Compound; Space group; Theory; Formation energy from the elements [eV/atom]; lab value
Bi2WO6; P212121; r2SCAN; -1.79; Bi2WO6 (Pca21): formation enthalpy -1441 kJ/mol, or -1.659 eV/atom (oxide-melt solution calorimetry)
ZrPd2; I4/mmm; r2SCAN; -0.79; -
La47HfAl16; I4/mmm; r2SCAN; -0.21; -
Zn3InAl5Se12; C2; r²SCAN+rVV10; -0.91; -